Computed values

compound; symmetry; case; theory; remark; result; measured
HfVW2Si4; Pmm2; -; SCAN; doubtful: it includes the strain energy of another functional's geometry; formation energy from the elements -0.10 eV/atom; -
Ba2InBi; Amm2; -; WC; -; "density of electronic states g(E) within roughly 0.2 eV on either side of the Fermi level 0.526 states/eV per atom; mean magnitude of the group velocity on the Fermi surface 3.673 10⁵ m/s"; -
TaO2H; P4/mmm; -; PBEsol; -; atomic volume 14.1 Å³/atom; -
Zn2SbBr; P3m1; -; LDA; -; formation energy from the elements -0.24 eV/atom; -
LN; P4mm; -; PBEsol; -; "C33 150.4 GPa; C44 37.87 GPa"; -
SnSi7; Amm2; -; GFN1-xTB (tight binding); without LO-TO splitting; ω_max(Γ) 459 cm-1; -
GaAl3P3As; Cm; (001) biaxial strain, ε = +1%; PBEsol; -; atomic volume 21.2 Å³/atom; -
Bi3Se4Br; C2/m; +1.6% [010] uniaxial strain, lateral dimensions fixed; GFN1-xTB (tight binding); -; "ΔE vs. the undeformed cell 1.974 meV atom⁻¹; applied uniaxial stress (σ > 0 for tension) 1.526 GPa"; -
TiVO4; I41md; (001)-plane biaxial strain: +2.25%, cell clamped out of plane; PBEsol; -; "density of electronic states g(E) within roughly 0.4 eV on either side of the Fermi level 0.345 states/eV per atom; spin polarisation in the vicinity of the Fermi level 80.71 %; largest atomic spin magnetic moment 0.947 μB; mean in-plane normal stress in the tension-positive convention 9.800 GPa"; -
MnFeSb; P4/nmm; constrained to the MnFeAs lattice; PBEsol; -; magnetization M 0.00 μB/atom; -
Zn3SSe2; Cmc21; (100) biaxial strain, ε = -3%; GLLB-SC; -; calculated minimum direct band gap 2.889 eV; -
Ag2InGaS4; I-4; uniaxial [001] strain of -0.8%; PBE; -; "a 5.864 Å; c-axis length 10.98 Å; mass per unit volume 4.649 g/cc; ⟨d_NN⟩ 2.404 Å; minimum distance from Ga to its nearest neighbors 2.317 Å; maximum first-shell bond length around gallium 2.317 Å"; -
CdSnGe2O4; I4mm; on the lattice of MgSnGe2O4; HSE06; -; calculated minimum direct band gap 1.490 eV; -
BaSnO2S; P4/mmm; at 1.5 GPa; LDA; doubtful; density of electronic states g(E) within roughly 0.2 eV on either side of the Fermi level 0.101 states/eV per atom; -
antifluorite Li2S; Fm-3m; -; PBE; -; static ε_r 7.7; -
Li2TaNbO6; Fm-3m; -; r2SCAN; -; calculated VBM–CBM gap 2.41 eV; -
WMoO6; P4/nmm; (110) biaxial strain, ε = +0.5%; PBEsol; -; out-of-plane strain normal to (110) -0.005 %; -
TiTaNbC3; P-3m1; P-3m1 ordering, 33% unlike pairs; LDA; -; density of electronic states g(E) within roughly 0.4 eV on either side of the Fermi level 0.317 states/eV per atom; -
Ta2NbW2C5; C2/m; uniaxial [001] strain of +0.75%; PBEsol; -; "density of electronic states g(E) within roughly 0.2 eV on either side of the Fermi level 0.395 states/eV per atom; ΔE vs. the undeformed cell 0.679 meV atom⁻¹; applied uniaxial stress (σ > 0 for tension) 3.134 GPa"; -
Al4NAs2Sb; Pmm2; -; r2SCAN; -; atomic volume 20.2 Å³/atom; -
Co2Cu; P-3m1; (0001) biaxial strain, ε = +1.5%; PBEsol; -; out-of-plane strain normal to (0001) -0.851 %; -
Ba2LaNbO6; C2/m; (001) biaxial strain, ε = -3%; PBE; -; atomic volume 16.0 Å³/atom; unstrained Ba2LaNbO6 (C2/m): volume 16.10 Å³/atom (diffraction)
Ti5Ge3; P63/mcm; -; LDA; -; density of electronic states g(E) within roughly 0.4 eV on either side of the Fermi level 0.731 states/eV per atom; -
HfTi3Si2Ge2; Pm; uniaxial [100] strain of -3.6%; PBE; -; "maximum first-shell bond length around titanium 2.906 Å; average Poisson strain 0.951 %"; -